{"compound": "tetragonal Mn4VFeSi2N2", "space_group": "I422, tetragonal", "method": "TASK", "average DOS within approximately ±0.2 eV of the Fermi level [states/eV per atom]": 0.492, "spin polarization P close to the Fermi level [%]": -23.10, "highest spin magnetic moment among all atomic sites [μB]": 2.598}
{"compound": "orthorhombic TcPt3O6", "space_group": "Cmmm, orthorhombic", "system": "-1.5% (010) biaxial strain", "method": "r²SCAN", "average DOS within approximately ±0.2 eV of the Fermi level [states/eV per atom]": 0.370, "elastic strain energy [meV per atom]": 6.280, "average of the two in-plane principal stresses (tension taken as positive) [GPa]": -5.763}
{"compound": "Zr3Ta3Si4", "space_group": "Amm2", "method": "BLYP", "average DOS within approximately ±0.2 eV of the Fermi level [states/eV per atom]": 0.338}
{"compound": "monoclinic TiZrSe2Te2", "space_group": "C2/m, monoclinic", "system": "lattice fixed to that of HfZrSe2Te2", "method": "HSE06+D3(BJ)", "average DOS within approximately ±0.2 eV of the Fermi level [states/eV per atom]": 0.133}
{"compound": "ZrRuMnAl", "space_group": "F-43m", "method": "r²SCAN", "average DOS within approximately ±0.2 eV of the Fermi level [states/eV per atom]": 0.789, "average band velocity magnitude at E_F [10⁵ m/s]": 2.805, "spin polarization P close to the Fermi level [%]": -34.99, "highest spin magnetic moment among all atomic sites [μB]": 3.396}
{"compound": "tetragonal As2O2Se", "space_group": "I4/mmm, tetragonal", "method": "WC", "average DOS within approximately ±0.2 eV of the Fermi level [states/eV per atom]": 0.064}
{"compound": "cubic Co7Sn", "space_group": "Fm-3m, cubic", "method": "optB86b-vdW", "average DOS within approximately ±0.2 eV of the Fermi level [states/eV per atom]": 1.403, "spin polarization P close to the Fermi level [%]": -69.95, "highest spin magnetic moment among all atomic sites [μB]": 1.711}
{"compound": "MnTiVO4", "space_group": "Cm", "method": "r²SCAN", "remark": "doubtful: the average over energy may be far from the value at the Fermi level itself, and can even change the other way", "average DOS within approximately ±0.2 eV of the Fermi level [states/eV per atom]": 0.179}
{"compound": "tetragonal Sc2PtCu2", "space_group": "I4/mmm, tetragonal", "system": "ε = -2.4% along [110], all other strain components zero", "method": "HSE", "average DOS within approximately ±0.2 eV of the Fermi level [states/eV per atom]": 0.335}
{"compound": "tetragonal CaCoPdGe2", "space_group": "I-4m2, tetragonal", "method": "DFT-LDA", "average DOS within approximately ±0.2 eV of the Fermi level [states/eV per atom]": 0.677, "spin polarization P close to the Fermi level [%]": -4.59, "highest spin magnetic moment among all atomic sites [μB]": 0.616}
{"compound": "trigonal Rh5Co", "space_group": "P-3m1, trigonal", "method": "HSE", "average DOS within approximately ±0.2 eV of the Fermi level [states/eV per atom]": 0.729, "spin polarization P close to the Fermi level [%]": -13.02, "highest spin magnetic moment among all atomic sites [μB]": 2.323}
{"compound": "cubic NpGa2", "space_group": "Fd-3m, cubic", "method": "r²SCAN", "average DOS within approximately ±0.2 eV of the Fermi level [states/eV per atom]": 0.872, "spin polarization P close to the Fermi level [%]": 43.48, "highest spin magnetic moment among all atomic sites [μB]": 3.900, "experimental value": "NpGa2 (P6/mmm): ordered moment 2.39 μB (for Np, Mössbauer spectroscopy and magnetization)"}
{"compound": "A15 Nb3Ir", "system": "[111] axis strained uniaxially by +1%", "method": "MN15-L", "average DOS within approximately ±0.2 eV of the Fermi level [states/eV per atom]": 0.708}
{"compound": "Heusler MnNi2Sb", "method": "r²SCAN", "average DOS within approximately ±0.2 eV of the Fermi level [states/eV per atom]": 0.491, "average band velocity magnitude at E_F [10⁵ m/s]": 4.844, "spin polarization P close to the Fermi level [%]": -14.45, "highest spin magnetic moment among all atomic sites [μB]": 3.898}
{"compound": "hexagonal TaMoC2", "space_group": "P-6m2, hexagonal", "method": "HSEsol", "average DOS within approximately ±0.2 eV of the Fermi level [states/eV per atom]": 0.376, "average band velocity magnitude at E_F [10⁵ m/s]": 4.624, "isotropic shear modulus μ (Hill approximation) [GPa]": 211.4, "isotropic Young's modulus in the Voigt–Reuss–Hill (VRH) scheme [GPa]": 531.1, "elastic modulus C11 [GPa]": 618.5, "elastic modulus C12 [GPa]": 246.6}
{"compound": "Zr4TiMg5", "space_group": "P4/mmm", "system": "+1% biaxial strain in the (001) plane", "method": "r2SCAN+rVV10", "average DOS within approximately ±0.2 eV of the Fermi level [states/eV per atom]": 0.612}
{"compound": "rhombohedral Sc3IrO", "space_group": "R-3c, rhombohedral", "method": "OFR2", "average DOS within approximately ±0.2 eV of the Fermi level [states/eV per atom]": 1.005}
{"compound": "monoclinic HfZr2O", "space_group": "C2, monoclinic", "system": "pressure: 6 GPa", "method": "r²SCAN", "average DOS within approximately ±0.2 eV of the Fermi level [states/eV per atom]": 0.553}
{"compound": "cubic Ca8Co", "space_group": "Fm-3m, cubic", "method": "DFT-LDA", "remark": "doubtful", "average DOS within approximately ±0.2 eV of the Fermi level [states/eV per atom]": 0.807}
{"compound": "D022 VPt3", "space_group": "I4/mmm", "method": "r2SCAN-L", "average DOS within approximately ±0.2 eV of the Fermi level [states/eV per atom]": 0.836, "average band velocity magnitude at E_F [10⁵ m/s]": 3.460, "spin polarization P close to the Fermi level [%]": 37.67, "highest spin magnetic moment among all atomic sites [μB]": 0.945, "experimental value": "VPt3 (phase not stated): ordered moment 1 μB (for V, 1.7 K, atomically ordered)"}
{"compound": "tetragonal Ta2Mo3", "space_group": "I4/mmm, tetragonal", "method": "HSE", "average DOS within approximately ±0.2 eV of the Fermi level [states/eV per atom]": 0.482, "isotropic shear modulus μ (Hill approximation) [GPa]": 92.49, "isotropic Young's modulus in the Voigt–Reuss–Hill (VRH) scheme [GPa]": 247.4, "elastic modulus C11 [GPa]": 454.7, "elastic modulus C12 [GPa]": 144.6, "elastic modulus C13 [GPa]": 160.4}
{"compound": "HfZrMn4", "space_group": "F-43m", "system": "spins parallel", "method": "r²SCAN", "average DOS within approximately ±0.2 eV of the Fermi level [states/eV per atom]": 0.923, "spin polarization P close to the Fermi level [%]": 57.34, "highest spin magnetic moment among all atomic sites [μB]": 1.690}
{"compound": "Heusler Ni2CuSn", "method": "HSEsol", "average DOS within approximately ±0.2 eV of the Fermi level [states/eV per atom]": 0.358, "average band velocity magnitude at E_F [10⁵ m/s]": 9.391}
{"compound": "orthorhombic NbWCoCu", "space_group": "Pmm2, orthorhombic", "method": "MS-B86bl", "average DOS within approximately ±0.2 eV of the Fermi level [states/eV per atom]": 0.691, "average band velocity magnitude at E_F [10⁵ m/s]": 3.665}